| formula | space group | theory | shear modulus [GPa] | Young's modulus [GPa] | observed |
|---|---|---|---|---|---|
| CoSc<sub>8</sub>Zn<sub>2</sub> | C2/m | DFT (r2SCAN) | 34 | 87 | - |
| chalcopyrite ZnSnP2 | I-42d | DFT (r2SCAN) | 44 | 109 | - |
| LiPbPd<sub>6</sub> | P6<sub>3</sub>/mmc | DFT (r2SCAN) | 21 | 60 | - |
| Ti3WC4 | R-3m | DFT-PBEsol | 214 | 519 | - |
| Zr3TaC4 | Pm-3m | DFT (r2SCAN) | 197 | 471 | - |
| NdPd3Si2 | C2/m | DFT (r2SCAN) | 56 | 149 | - |
| InMn<sub>7</sub>N<sub>2</sub> | P4/mmm | DFT (r2SCAN) | 71 | 174 | - |
| Chevrel-phase DyMo<sub>6</sub>Se<sub>8</sub> | - | DFT (r2SCAN) | 39 | 102 | - |
| Sr3Zn4Ge4 | Immm | r2SCAN+rVV10 | 44 | 106 | - |
| MoSn<sub>2</sub> | P6<sub>2</sub>22 | DFT (r2SCAN) | 76 | 191 | - |
| Cu<sub>2</sub>Ge<sub>3</sub>Hf<sub>3</sub> | Cmcm | DFT (r2SCAN) | 79 | 203 | - |
| PdTa | P4/nmm | DFT (r2SCAN) | 78 | 210 | - |
| KFeP | P4/nmm | r2SCAN+rVV10 | 25 | 60 | - |
| CdNa<sub>2</sub>Te<sub>2</sub> | Ibam | DFT (r2SCAN) | 8 | 22 | - |
| CaCd<sub>2</sub> | Imma | DFT (r2SCAN) | 17 | 44 | - |
| Fe<sub>3</sub>Pd<sub>4</sub> | I4/mmm | DFT (r2SCAN) | 46 | 125 | - |
| Cu<sub>3</sub>RbS<sub>2</sub> | P-3m1 | r2SCAN+rVV10 | 12 | 31 | - |
| Sm2Pd2Cd | P4/mbm | r2SCAN+rVV10 | 31 | 83 | - |
| Eu2SiO4 | P21/c | DFT (r2SCAN) | 48 | 122 | - |
| CNTi<sub>2</sub> | P4/mmm | DFT (r2SCAN) | 214 | 513 | CNTi2 (alloy, Fm-3m): Young's modulus 430 GPa (sound velocity) |
| La4Al2O | I4/mmm | DFT (r2SCAN) | 23 | 60 | - |
| Sc2GeO5 | C2/c | DFT (r2SCAN) | 58 | 151 | - |
| HfZrTc2 | Fm-3m | DFT (r2SCAN) | 74 | 197 | - |
| HfNTi | Cmmm | DFT (r2SCAN) | 114 | 290 | - |
| CuGa<sub>3</sub>N<sub>20</sub>O<sub>56</sub> | C2 | r2SCAN+rVV10 | 9 | 23 | - |
| BaFSe | Cmce | DFT (r2SCAN) | 20 | 52 | - |
| FeB-type HfB | Pnma | DFT (r2SCAN) | 175 | 407 | - |
| CaRhSr<sub>2</sub> | Pnma | DFT (r2SCAN) | 13 | 34 | - |
| Al<sub>2</sub>PmZn<sub>2</sub> | I4/mmm | DFT (r2SCAN) | 57 | 141 | - |
| Mg<sub>3</sub>SSe<sub>2</sub> | Cc | r2SCAN+rVV10 | 18 | 49 | - |
| B<sub>4</sub>La<sub>2</sub>Ni<sub>5</sub> | C2/m | DFT (r2SCAN) | 69 | 180 | - |
| BaCoO<sub>2</sub> | Cmcm | DFT (r2SCAN) | 29 | 79 | - |